Calculated properties

As measured, Na3Sn2F6Cl (R-3c) has an optical gap of 3.88 eV (UV-vis-NIR diffuse reflectance edge). When Na3Sn2F6Cl (R-3c, #167) is calculated with GW (G0W0@r2SCAN), the computed widest band gap in the vicinity of the Fermi level is 5.538 eV and the computed E_LUMO − E_HOMO is 5.538 eV.
When P_As in Hf6MnAs2 (P-62m, #189) (1 in 6) is calculated with PBEsol, the electronic density of states near the Fermi level (within about 0.4 eV) is 0.802 states/eV per atom, the DOS spin polarization near E_F is -0.64 %, the total spin magnetic moment of the cell is 2.536 μ_B and the maximum local spin moment is 0.673 μ_B.
When Mg2TeSO8 (P-4m2, #115) is calculated with MS1, the median optical transition energy is 10.96 eV and the MgSO4–MgTeO4 mixing energy (F-43m endmembers as reference) is 16.11 meV/atom.
We ran HSE06+D3 on a sheet of VPO5 (P4/nmm) (2 layers) and found that its computed band-gap energy is 3.17 eV.
We ran r²SCAN on the (101) surface of CaLaCo4P4 (P4/mmm) (14.2 Å film) and found that its electronic density of states near the Fermi level (within about 0.2 eV) is 0.486 states/eV per atom, its DOS spin polarization near E_F is 12.90 % and its maximum local spin moment is 0.830 μ_B.
When Ca3Mg6SbP2As3 (P31m, #157) is calculated with HLE17, the electron effective mass is 0.45 m_e.
We ran rVV10 on a sheet of LiCN4H2O (P-1) (1 layer) and found that its formation energy from the elements is -0.41 eV atom⁻¹.
We ran HISS on a 2D sheet of silicon monoselenide (Cmc21, #36) (3 layers) and found that its computed band-gap energy is 1.39 eV.
When the (11-20) surface of O3-NaCoO2 (R-3m) (8.7 Å film) is calculated with PBEsol (remark: doubtful), the IP is 3.63 eV.
When La6RhSn2 (P-62m, #189) is calculated with PBEsol (remark: without LO-TO splitting), the highest Γ-point phonon frequency is 132 cm⁻¹.
When Zr6PdIn(100) (I4/mmm, #139) (6.6 Å film) is calculated with PBEsol, the surface energy σ is 1.71 J/m^2.
We ran LDA on Sn_Ge (next to 1 Al and 3 Ge) in AlGeP (P3m1, #156) (1 in 8) (remark: doubtful: it includes the strain energy of another functional's geometry) and found that its substitution energy E_sub is 0.52 eV.
We ran HSE06 on In4Sb3AsSn4S4 (R3m, #160) and found that its computed band-gap energy is 0.00 eV.
We ran AM05 on a vanadium substitutional on Mo in β-hafnium molybdate (1 in 8) and found that its total spin magnetic moment of the cell is 1 μ_B and its maximum local spin moment is 0.665 μ_B.
We ran r2SCAN+rVV10 on Fe substituting for Ni in PdNiGe (P4/nmm) (25% Fe) and found that its electronic density of states near the Fermi level (within about 0.4 eV) is 0.333 states/eV per atom, its DOS spin polarization near E_F is -43.63 %, its total spin magnetic moment of the cell is 1.839 μ_B and its maximum local spin moment is 2.194 μ_B.
We ran PBEsol on Al_P (q = 0) (site 3 of 3) in Ga6AlP3As4 (Imm2, #44) (28-atom cell) and found that its computed widest band gap in the vicinity of the Fermi level is 0.517 eV and its computed E_LUMO − E_HOMO is 0.000 eV.
When Cu2NiO3(100) (Pmmn, #59) (3.9 Å film) is calculated with PBEsol (remark: not the ground state; doubtful), the work function is 5.34 eV.
When MgFe4Rh5 (P4/mmm, #123) is calculated with r²SCAN (remark: without LO-TO splitting), the highest Γ-point phonon frequency is 321 cm⁻¹.
We ran r²SCAN on the (010) surface of Pd5Au2Zn2 (C2/m) (6.0 Å film) and found that its work function is 4.86 eV.
We ran LDA on a (110) surface slab of lithium chloride (about 12 Å thick, with Cu for the outermost Li) and found that its electron affinity is 4.30 eV.
We ran r²SCAN on P_Te (next to 6 Sn) in PbSnSeTe (R-3m, #166) (1 in 8) (remark: doubtful: the cells may differ in a second way, such as a distortion that only some of them made, so their differences needn't come from the stated change) and found that its lattice constant a is 4.431 Å, its lattice constant c is 43.15 Å, its average distance from the dopant site to its 6 nearest neighbors is 2.936 Å and its volume change per atom is -1.506 %.
We ran r²SCAN on TaIrCu2Ni2 (Imm2, #44) and found that its formation energy from the elements is -0.21 eV atom⁻¹.
When Ta2CSb2 (R-3m, #166) is calculated with MS-B86bl, the electronic density of states near the Fermi level (within about 0.2 eV) is 0.427 states/eV per atom.
We ran PBEsol on BaInBi (P3m1, #156) and found that its harmonic mean of the directional hole effective masses is 0.276 m_e.
When Vac_O (q = 0) (site 6 of 8) in Mg3Al2GeO8 (Cm, #8) (28-atom cell) is calculated with GW (G0W0@r2SCAN) (remark: doubtful), the computed widest band gap in the vicinity of the Fermi level is 2.660 eV.
We ran HSE06 on Ga_Al (site 4 of 4) in TiAg2Al9 (P4/mmm, #123) (11.1% Ga) and found that its electronic density of states near the Fermi level (within about 0.4 eV) is 0.343 states/eV per atom.
When a vanadium substitutional on Nb (site 1 of 2) in Nb4B2SnAs (P-6m2, #187) (1 in 16) is calculated with PBEsol, the electronic density of states near the Fermi level (within about 0.4 eV) is 0.362 states/eV per atom.
We ran GW (G0W0@r2SCAN) on Te_Pb (q = 0) (next to 3 Se and 3 Te) in Pb4SSeTe2 (R-3m, #166) (32-atom cell) and found that its computed widest band gap in the vicinity of the Fermi level is 0.464 eV and its computed E_LUMO − E_HOMO is 0.464 eV.
We ran PBEsol on AuGaSe2 (Cc, #9) and found that its lattice constant a is 8.966 Å, its length of lattice vector b is 8.749 Å and its lattice constant c is 6.402 Å.
When In substituting for Al in Hf3Rh2Al3 (P-62m) (1 in 9) is calculated with TM, the electronic density of states near the Fermi level (within about 0.4 eV) is 0.494 states/eV per atom.
When the (100) surface of Al2BP3 (Imm2) (7.2 Å film) is calculated with r²SCAN, the electron affinity is 4.59 eV.
When As_Te (site 2 of 3) in HgZn2Te3 (Cc, #9) (5.56% As) is calculated with r²SCAN, the lattice constant a is 7.628 Å, the length of lattice vector b is 13.22 Å, the lattice constant c is 7.632 Å, the average distance from the dopant site to its 4 nearest neighbors is 2.452 Å and the volume change per atom is -1.500 %.